[r²SCAN] Hf2SiB (I4_1md, #109): volume = 14.8 Å³/atom
[r²SCAN] BeZn2P2 (P4_2/nmc, #137): volume = 16.7 Å³/atom
[r²SCAN] LuTc2GeC (Cmcm, #63): volume = 15.1 Å³/atom
[BEEF-vdW] La2Zr2Cu2O (I4/mmm, #139): volume = 21.2 Å³/atom
[r²SCAN] MgZr3N (Cmcm, #63): volume = 18.7 Å³/atom
[r²SCAN+rVV10] Y2CTe (P6_3/mmc, #194): volume = 22.2 Å³/atom
[r²SCAN] LaBN2 (P-1, #2): volume = 12.8 Å³/atom; vs experiment: volume 12.64 Å³/atom (diffraction)
[GGA-PBEsol] ordered CuGa0.5Al0.5S2 (I-42m, #121): volume = 18.1 Å³/atom
[r²SCAN] HfGe (Cmcm, #63): volume = 18.1 Å³/atom
[r²SCAN] Tl3Sr2YO8 (Pmc2_1, #26): volume = 14.6 Å³/atom
[r²SCAN] V3Cr (R-3m, #166): volume = 13.1 Å³/atom
[r²SCAN] Ta4Ga2N (P4/mmm, #123): volume = 15.2 Å³/atom